First-principles data

PET-OMat-S (machine-learned potential) run on RbFeF6 [R-3] finished: shear modulus (Hill average) = 7.18 GPa, Young's modulus (Hill average) = 18.47 GPa, elastic constant C11 = 27.29 GPa, elastic constant C12 = 8.91 GPa, elastic constant C13 = 6.80 GPa, elastic constant C33 = 30.08 GPa
PET-OMat-S (machine-learned potential) run on Tl2SnSeTe [#11] finished: shear modulus (Hill average) = 5.99 GPa, Young's modulus (Hill average) = 14.48 GPa, Poisson's ratio (Hill average) = 0.209, longitudinal speed of sound in a polycrystal = 1.558 km/s, transverse speed of sound in a polycrystal = 0.945 km/s, elastic Debye temperature = 93.83 K
MACE-MPA-0 (machine-learned potential) run on KRbSn2O3 [R-3m] finished: shear modulus (Hill average) = 14.93 GPa, Young's modulus (Hill average) = 36.68 GPa, elastic constant C11 = 73.13 GPa, elastic constant C12 = 17.89 GPa, elastic constant C13 = 2.59 GPa, elastic constant C33 = 32.12 GPa
vdW-DF2 run on magnesium metaphosphate [#162] finished: shear modulus (Hill average) = 105.7 GPa, Young's modulus (Hill average) = 259.8 GPa, elastic constant C11 = 436.1 GPa, elastic constant C12 = 134.6 GPa, elastic constant C13 = 44.09 GPa
PET-OMAD-S (machine-learned potential) run on La4Zn3 [#148] finished: shear modulus (Hill average) = 8.24 GPa, Young's modulus (Hill average) = 23.38 GPa, elastic constant C11 = 70.93 GPa, elastic constant C12 = 42.57 GPa, elastic constant C13 = 29.90 GPa, elastic constant C33 = 89.85 GPa
MACE-MPA-0 (machine-learned potential) run on PtCo3Al4 [Im-3m] finished: shear modulus (Hill average) = 85.44 GPa, Young's modulus (Hill average) = 222.9 GPa, elastic constant C11 = 255.5 GPa, elastic constant C12 = 157.4 GPa, elastic constant C44 = 123.9 GPa, Poisson's ratio (Hill average) = 0.304
PET-OMat-S (machine-learned potential) run on BiCsSe2 [#166], using the SmCsSe2 cell parameters finished: shear modulus (Hill average) = 15.51 GPa, Young's modulus (Hill average) = 40.18 GPa, elastic constant C11 = 56.87 GPa, elastic constant C12 = 16.09 GPa, elastic constant C13 = 23.80 GPa, elastic constant C33 = 53.43 GPa
PET-OMat-S (machine-learned potential) run on CsCl-type nickel monoaluminide finished: shear modulus (Hill average) = 73.47 GPa, Young's modulus (Hill average) = 190.8 GPa, elastic constant C11 = 204.5 GPa, elastic constant C12 = 134.2 GPa, elastic constant C44 = 119.8 GPa, Poisson's ratio (Hill average) = 0.298; vs expt.: shear modulus 76 GPa, Young's modulus 206 GPa (B2), C11 212 GPa (B2, single crystal, 298 K), C12 143 GPa (B2, single crystal, 298 K), C44 116 GPa, Poisson's ratio 0.313 (polycrystal, 295 K)